MoSTe (R3m), two-dimensional structure, 1 layer | r2SCAN+rVV10 | formation enthalpy: -0.53 eV/atom
WMoTe4 (Cm), sheet, 1 layer | HSE06 | calculated band gap: 1.49 eV
tetragonal LiH₂N, neutral lithium vacancy (VLi) (13-fold site), 32-atom cell | WC | total spin magnetic moment of the cell: 1 μ_B | largest atomic spin magnetic moment: 0.160 μ_B
titanium monoaluminide(010) surface (C2/m), 7.3 Å film | PBEsol | density of states N(E) averaged over approximately EF ± 0.2 eV: 0.940 states/eV per atom
yttrium orthotantalate(010) surface (P2₁/c), 9.9 Å film | RPBE | ionization potential (IP): 7.23 eV
Bi₂Sb₂Se₃TeS₂ (Pm), two-dimensional structure, 1 layer | PBE+D3(BJ) (remark: doubtful) | ionization potential (IP): 5.56 eV
Cs₂Cu₂TiSe₄ (P4₂/mcm), platinum replacing copper (PtCu), 1 in 8 | PBEsol | lattice constant a: 5.811 Å | length of lattice vector c: 14.14 Å | mean distance between the dopant and its 4 nearest neighbours: 2.503 Å | relative change in mean atomic volume: 0.524 %
cadmium(II) chloride (R-3m), two-dimensional structure, 2 layers | LDA | calculated lowest direct bandgap: 3.614 eV; vs measured: bulk CdCl2 (R-3m): band gap = 6.4 eV (single crystal, near-normal-incidence reflectance)
TiMoSi₄(110) surface (F222), 8.2 Å film | RPBE | density of states N(E) averaged over approximately EF ± 0.2 eV: 0.517 states/eV per atom
α-cristobalite germanium oxide(001) surface, 11.0 Å film | PBE | ionization potential (IP): 8.08 eV
hafnium zirconate (I-4m2), yttrium replacing zirconium (YZr), 11.1% Y | r2SCAN | calculated energy gap between occupied and unoccupied states: 0.000 eV
B6P5N (P31m) | PBEsol | ρ: 3.086 g cm⁻³ | average nearest-neighbor distance: 1.792 Å | lattice constant a: 5.333 Å | length of lattice vector c: 5.106 Å | average nearest-neighbor distance around N (CN = 4): 1.618 Å | average nearest-neighbor distance around P (CN = 4): 1.961 Å
ScAlN₂(11-20) surface (P3m1), 6.7 Å film | PBE | surface formation energy: 1.41 J/m2
Al₆As₂PSb₃ (P31m) | LDA | calculated largest eigenvalue gap in the neighborhood of the Fermi level: 0.226 eV | calculated energy gap between occupied and unoccupied states: 0.226 eV
indium(II) telluride, two-dimensional structure | PBE | E_vac − E_CBM: 3.73 eV
PtNiGe₂(010) surface (Pmn2₁), 5.6 Å film | PW91 | work function Φ: 4.55 eV
MnZnS₂ (P3m1) | PBEsol0 (remark: not the ground state) | calculated largest eigenvalue gap in the neighborhood of the Fermi level: 3.071 eV | calculated energy gap between occupied and unoccupied states: 3.071 eV | largest atomic spin magnetic moment: 4.453 μ_B
Heusler MnNi₂Ge(110) surface (Fm-3m), 8.2 Å film | LDA (remark: doubtful: it includes the strain energy of another functional's geometry) | surface formation energy: 1.84 J/m2
r-TiAl₂ | r2SCAN | density of states N(E) averaged over approximately EF ± 0.4 eV: 0.410 states/eV per atom
CuAu-ordered Ga2SbAs (P-4m2) | PET-OMat-S (machine-learned potential) | volume per atom: 26.9 Å³ per atom
smithsonite (ZnCO3) (R-3c), neutral Zn-on-C antisite, 40-atom cell | PBEsol | calculated largest eigenvalue gap in the neighborhood of the Fermi level: 3.276 eV | calculated energy gap between occupied and unoccupied states: 0.000 eV
Bi₃SbTe₆, two-dimensional structure | LDA | E_vac − E_CBM: 4.55 eV
zirconium titanate(010) surface (Pc), 14.9 Å film | PBEsol | E_vac − E_CBM: 4.17 eV
Ga₃SbAs₂ (P3m1) | HSEsol | calculated band gap: 0.00 eV